Simulation summary

Q: What does DFT (PBEsol) give for Ti2CO (#166)?
A: The lattice constant a is 3.004 Å and the lattice constant c is 15.01 Å.

Task: estimate the DFT-LDA result for the (001) face of monoclinic Li2SO4 (film 8.0 angstroms in thickness) (remark: doubtful: it includes the strain energy of another functional's geometry).
Answer: surface energy 0.33 J/m²

Q: What does DFT (PBE) give for the Pb_Ga defect in a sheet of GaSe (+2% in-plane biaxial strain, 1 in 18 substituted)?
A: The work function is 4.48 eV.

Q: What does AM05 give for the (110) face of tetrataenite (FeNi) (film 5.2 angstroms in thickness)?
A: The density of states within about 0.2 eV of the Fermi level is 0.964 states/eV per atom, the spin polarisation near the Fermi level is -63.69 % and the largest spin moment on one atom is 2.912 μB.

Q: What does r2SCAN meta-GGA give for the La_Ti defect in 1T-TiSe2 (1/9 substitution)?
A: The density of states within about 0.4 eV of the Fermi level is 0.242 states/eV per atom.

Task: estimate the GLLB-SC result for PbMg5Te2Se4 (#8).
Answer: calculated band gap 3.33 eV

Q: What does PBE+D3 give for ordered In0.5Ga0.5S (#186)?
A: The electron effective mass is 0.16 electron masses.

Task: estimate the DFT (PBEsol) result for a neutral N vacancy in Ta2W2CN (P2/m) (24-atom cell, from the pure elements).
Answer: formation energy 2.23 eV

Q: What does MACE-MPA-0 (machine-learned potential) give for Ga2AlN2Sb (#8)?
A: The formation energy is -0.33 eV per atom.

Q: What does HSE06@PBE give for the (11-20) face of ordered In0.75Al0.25P (#156) (film 8.1 angstroms in thickness)?
A: The calculated band gap is 2.45 eV.
When In0.75Al0.25P (alloy, P63mc) is measured, the band gap is 2.05 eV (nanostructure, 300 K, cathodoluminescence).

Task: estimate the DFT (PBE) result for the (11-20) face of IrCu (#187) (film 6.6 angstroms in thickness).
Answer: work function 4.72 eV

Q: What does r2SCAN meta-GGA give for HfZr5N6 (#12)?
A: The density of states within about 0.4 eV of the Fermi level is 0.306 states/eV per atom.